First-principles data

At the PBE+D4 level, AlB₅P₆ (space group P6̄2m) (under 2 GPa pressure) (remark: doubtful) shows an electronic density of states near the Fermi level (within about 0.4 eV) of 0.082 states/eV per atom.

At the DFT-PBEsol level, IrAl₅ (space group R3̄c) (biaxially strained by +1.6% in the (0001) plane, cell otherwise fixed) shows an electronic density of states near the Fermi level (within about 0.4 eV) of 0.438 states/eV per atom, a strain energy of 7.625 meV atom⁻¹ and an average in-plane stress (tensile positive) of 4.898 GPa.

In the lab, Co (cubic close-packed (fcc), nanocrystalline, Fm-3m) shows an ordered moment of 1.8 μB (film, 21.6 nm, for Co, 300 K, SQUID magnetometry). At the DFT (LDA) level, β-cobalt (antiferromagnetic order between adjacent (111) planes) shows an electronic density of states near the Fermi level (within about 0.4 eV) of 2.149 states/eV per atom and a maximum site-projected spin moment of 0.000 μ_B.

At the DFT-PBEsol level, YPb₂ (space group Cmce) shows an electronic density of states near the Fermi level (within about 0.4 eV) of 0.667 states/eV per atom.

At the GFN1-xTB (tight binding) level, NbW₃S₈ (space group P6̄m2) shows an electronic density of states near the Fermi level (within about 0.4 eV) of 0.260 states/eV per atom, a Hill shear modulus of 27.71 GPa, a Hill-averaged Young's modulus of 72.09 GPa, an elastic modulus C11 of 179.8 GPa, an elastic modulus C12 of 40.85 GPa and an elastic modulus C13 of 14.71 GPa.

At the DFT (LDA) level, IrRh₂Al₃ (space group C2/m) (remark: doubtful: the average over energy may be far from the value at the Fermi level itself, and can even change the other way) shows an electronic density of states near the Fermi level (within about 0.4 eV) of 0.289 states/eV per atom.

At the DFT-PBEsol level, a sheet of CuO shows an electronic density of states near the Fermi level (within about 0.4 eV) of 0.471 states/eV per atom.

According to DFT-r2SCAN, TaNb5Mo6Al4 (space group C2) (-1.2% biaxial strain in the (001) plane) (remark: doubtful) has an electronic density of states near the Fermi level (within about 0.4 eV) of 0.788 states/eV per atom.

At the LDA (VWN) level, Ni₄GeSi (space group Pmc2₁) shows an electronic density of states near the Fermi level (within about 0.4 eV) of 0.433 states/eV per atom.

At the DFT-r2SCAN level, zinc-blende iron mononitride (space group F4̄3m) (remark: doubtful) shows an electronic density of states near the Fermi level (within about 0.4 eV) of 0.568 states/eV per atom.

At the DFT-PBE level, Ti₃MoSi₈ (space group C222) (biaxially strained by +1% in the (001) plane, cell otherwise fixed) shows an electronic density of states near the Fermi level (within about 0.4 eV) of 0.321 states/eV per atom.

According to AM05, RuRh2Ni3Al6 (space group Pmm2) has an electronic density of states near the Fermi level (within about 0.4 eV) of 0.420 states/eV per atom.

According to DFT-PBE, TaNbAl₁₀ (space group P312) (+2.25% biaxial strain parallel to (0001)) (remark: doubtful) has an electronic density of states near the Fermi level (within about 0.4 eV) of 0.457 states/eV per atom.

According to DFT-PBEsol, La₅Ge₃ (space group P6₃/mcm) has an electronic density of states near the Fermi level (within about 0.4 eV) of 0.999 states/eV per atom.

At the DFT-PBEsol level, Ta₂WRu₉ (space group P4/mmm) (+1% biaxial strain parallel to (001)) shows an electronic density of states near the Fermi level (within about 0.4 eV) of 1.026 states/eV per atom, a strain energy of 4.059 meV atom⁻¹ and an average in-plane stress (tensile positive) of 4.339 GPa.

According to TPSS, TiZn₂ (space group P6₃/mmc) (uniaxial strain ε = -0.5% along [112̄0]) has an electronic density of states near the Fermi level (within about 0.4 eV) of 0.659 states/eV per atom, a DOS spin polarization near EF of -13.28 % and a maximum site-projected spin moment of 0.956 μ_B.

According to rev-vdW-DF2, Pd₄Au₃Ag₂Sn₃ (space group P3̄m1) (+2.4% biaxial strain parallel to (112̄0)) has an electronic density of states near the Fermi level (within about 0.4 eV) of 0.410 states/eV per atom.

According to r²SCAN+rVV10, Mo₃ReS₅Se₃ (space group Pm) (+0.75% biaxial strain parallel to (001)) has an electronic density of states near the Fermi level (within about 0.4 eV) of 0.263 states/eV per atom.

Experiment gives unstrained MnTe2 (pyrite, Pa-3) an ordered moment of 5 μB (for Mn). According to LAK, manganese ditelluride (space group Pa3̄) (+3% biaxial strain parallel to (110)) has an electronic density of states near the Fermi level (within about 0.4 eV) of 0.549 states/eV per atom, a DOS spin polarization near EF of 5.65 % and a maximum site-projected spin moment of 4.044 μ_B.

According to DFT (LDA), TaMoSn2S8 (space group Pmm2) (+1% biaxial strain in the (010) plane) has an electronic density of states near the Fermi level (within about 0.4 eV) of 0.429 states/eV per atom.

At the DFT-PBE level, Ru₂CoIrSi₈ (space group R3m) (under 12 GPa pressure) shows an electronic density of states near the Fermi level (within about 0.4 eV) of 0.371 states/eV per atom.

At the rSCAN level, Ta₃WSe₈ (space group Cmmm) shows an electronic density of states near the Fermi level (within about 0.4 eV) of 0.560 states/eV per atom.

According to AM05, V2GaO4 (space group Fd-3m) has an electronic density of states near the Fermi level (within about 0.4 eV) of 0.652 states/eV per atom.

At the PBE+D3(BJ) level, AlB₅N₃P₃ (space group Amm2) (under 3 GPa pressure) (remark: doubtful) shows an electronic density of states near the Fermi level (within about 0.4 eV) of 0.129 states/eV per atom.